First-principles data

r2SCAN+rVV10+SOC run on Mo6BC3 in Amm2 finished: electronic DOS in a window of about ±0.2 eV centered on the Fermi energy = 0.537 states/eV per atom
PBEsol run on ordered ZrGe0.5Si0.5O4 in P-4m2, No. 115, +3% biaxial (100) strain at constant perpendicular cell length (remark: doubtful) finished: hole effective mass m_h* harmonically averaged over directions = 2.529 m₀
PET-OMat-S (machine-learned potential) run on t-ZrO2, +3.38% shear deformation between [110] and [001] finished: strain energy per atom = 0.776 meV/atom, stress in shear = 0.623 GPa
HSE06@PBE run on NaCl-type BaSe finished: calculated lowest direct bandgap = 3.064 eV [expt.: smallest direct gap = 3.66 eV (NaCl structure, 2 K, at X)]
MS2 run on ordered Ga0.5Al0.5As0.5Sb0.5 in P3m1, No. 156 finished: volume per atom = 25.6 Å³ per atom
PBEsol run on NaAgSc2Te2Se2 in P4/mmm, No. 123, +3.6% shear deformation between [110] and [001] finished: calculated band gap = 0.00 eV
PW91 run on In3Ga2AlN6 in P3m1 (remark: doubtful: it includes the strain energy of another functional's geometry) finished: E_form = -0.25 eV per atom
r2SCAN run on α-Cr2O3, -1% (10-10) biaxial strain finished: volume per atom = 9.6 Å³ per atom [expt.: unstrained Cr2O3 (R-3c): volume = 9.64 Å³/atom (diffraction)]